SCAN gives PbGe2Se2Te (#156) (remark: doubtful) a directionally averaged hole effective mass (harmonic mean) of 0.243 m_0.
r2SCAN+D3(BJ) gives C30H20OTe (#2) a directionally averaged hole effective mass (harmonic mean) of 3.318 m_0, a modulus of rigidity (Hill average) of 4.71 GPa, a Young's modulus E in the Hill approximation of 12.29 GPa and a Poisson's ratio (Voigt–Reuss–Hill average) of 0.305.
DFT (r2SCAN) predicts that Na4BaAs2 (R-3m) has a directionally averaged hole effective mass (harmonic mean) of 0.696 m_0.
optB88-vdW predicts that Sr3NiNb2O9 (strontium nickel niobate) (#164) has a directionally averaged hole effective mass (harmonic mean) of 1.119 m_0 and a largest single-site spin moment (m_max) of 1.553 Bohr magnetons.
PBEsol+D3(BJ) predicts that ZnSiPBi (Cc) has a directionally averaged hole effective mass (harmonic mean) of 0.141 m_0.
DFT (PBEsol) gives Sr2TaNO3 (#71) a directionally averaged hole effective mass (harmonic mean) of 0.338 m_0.
r2SCAN+D3(BJ) gives As2S7 (P-1) a directionally averaged hole effective mass (harmonic mean) of 1.193 m_0.
DFT (PBEsol) predicts that an atomically thin sheet of ScSb3Se4Te2 (+2% uniaxial strain in its plane, at right angles to a shortest lattice vector) has a directionally averaged hole effective mass (harmonic mean) of 0.505 m_0, a strain energy per atom of 2.076 meV/atom and a σ2D (uniaxial, tensile positive) of 1.197 N/m.
DFT (r2SCAN) gives K2GeBr4 (#139) a directionally averaged hole effective mass (harmonic mean) of 0.156 m_0, a modulus of rigidity (Hill average) of 8.33 GPa, a Young's modulus E in the Hill approximation of 21.78 GPa, a c11 of 43.89 GPa and a c12 of 4.79 GPa.
DFT-LDA predicts that strontium lead tin oxide (SrPbSn2O6) (#121) has a directionally averaged hole effective mass (harmonic mean) of 1.422 m_0.
rVV10 gives RbPaF6 (Cmme) (at 2.5 GPa) (remark: doubtful: two programs disagree under rVV10) a directionally averaged hole effective mass (harmonic mean) of 5.295 m_0.
DFT (r2SCAN) gives Ag3AsS4 (silver tetrathioarsenate) (#31) a directionally averaged hole effective mass (harmonic mean) of 0.631 m_0.
OFR2 predicts that sodium rhenium fluoride (Na2ReF6) (#164) has a directionally averaged hole effective mass (harmonic mean) of 4.518 m_0 and a largest single-site spin moment (m_max) of 2.492 Bohr magnetons.
r2SCAN+rVV10 predicts that Pb3O4 (Pbam) (+0.5% biaxial strain in the (001) plane) has a directionally averaged hole effective mass (harmonic mean) of 0.464 m_0, a strain energy per atom of 0.255 meV/atom and a mean in-plane normal stress in the tension-positive convention of 0.453 GPa.
r2SCAN+D3(BJ) gives ordered CuSbSe0.75S0.25Te (#6) (-3% biaxial strain in the (001) plane, other dimensions held) a directionally averaged hole effective mass (harmonic mean) of 0.439 m_0, a strain energy per atom of 19.49 meV/atom and a mean in-plane normal stress in the tension-positive convention of -4.313 GPa.
DFT (PBEsol) gives ordered Ga0.875Al0.125N (#8) (at 8 GPa) a directionally averaged hole effective mass (harmonic mean) of 0.557 m_0.
DFT (r2SCAN) predicts that Na2SiSe3 (Cmc21) has a directionally averaged hole effective mass (harmonic mean) of 1.052 m_0.
revTPSS gives potassium palladium telluride (K2PdTe2) (#36) a directionally averaged hole effective mass (harmonic mean) of 1.471 m_0.
hybrid DFT (HSE06) gives Li5PTe (#123) (remark: doubtful) a directionally averaged hole effective mass (harmonic mean) of 0.501 m_0.
PBEsol+U+D3 predicts that gold bismuth oxide (AuBiO2) (#11) has a directionally averaged hole effective mass (harmonic mean) of 0.840 m_0.
rVV10 gives InSe (indium(II) selenide) (#12) (-0.5% biaxial strain in the (100) plane) (remark: doubtful: it relaxed to a cell whose proportions differ from the given one's by over 8%) a directionally averaged hole effective mass (harmonic mean) of 0.247 m_0, a strain energy per atom of 0.227 meV/atom and a mean in-plane normal stress in the tension-positive convention of -0.263 GPa. Measurements on unstrained InSe (3-layer polytype, R3m) find a hole mass of 0.73 m_e (in the basal plane, photoluminescence of acceptor levels).
DFT (r2SCAN) gives rhombohedral BiAlO3 (#161) (+1.2% uniaxial strain along [11-20]) (remark: doubtful) a directionally averaged hole effective mass (harmonic mean) of 1.780 m_0.
mBJ gives yttrium indium aluminum nitride (YInAl2N4) (#12) (remark: doubtful) a directionally averaged hole effective mass (harmonic mean) of 1.054 m_0.
BEEF-vdW gives Al6NP4As (#156) a directionally averaged hole effective mass (harmonic mean) of 0.356 m_0, a modulus of rigidity (Hill average) of 31.40 GPa, a Young's modulus E in the Hill approximation of 83.95 GPa, a c11 of 118.8 GPa and a c12 of 84.73 GPa.
DFT (PBEsol) predicts that LaTaO4 (Cmc21) (+2.25% shear strain between [001] and [100]) (remark: doubtful) has a directionally averaged hole effective mass (harmonic mean) of 2.334 m_0.
mBJ predicts that Ba3MgTa2O9 (barium magnesium tantalum oxide) (#164) (remark: doubtful) has a directionally averaged hole effective mass (harmonic mean) of 1.511 m_0.
MGGAC predicts that ordered Ba0.75Sr0.25O (#65) has a directionally averaged hole effective mass (harmonic mean) of 1.021 m_0.
DFT (r2SCAN) predicts that MgZn5S5Se (P3m1) has a directionally averaged hole effective mass (harmonic mean) of 0.467 m_0.
DFT (r2SCAN) predicts that mercury zinc telluride (Hg2Zn5Te7) (#119) has a directionally averaged hole effective mass (harmonic mean) of 0.196 m_0, a modulus of rigidity (Hill average) of 20.84 GPa, a Young's modulus E in the Hill approximation of 54.43 GPa, a c11 of 79.65 GPa and a c12 of 22.23 GPa.
PBEsol+U predicts that indium bismuth tantalum oxide (InBiTa2O8) (#82) has a directionally averaged hole effective mass (harmonic mean) of 1.775 m_0.
hybrid DFT (HSE06) gives YF3 (yttrium(III) fluoride) (#59) (remark: doubtful) a directionally averaged hole effective mass (harmonic mean) of 1.764 m_0.
DFT (PBEsol) gives magnesium bismuth oxide (MgBi2O4) (#12) (at 3 GPa) a directionally averaged hole effective mass (harmonic mean) of 0.851 m_0.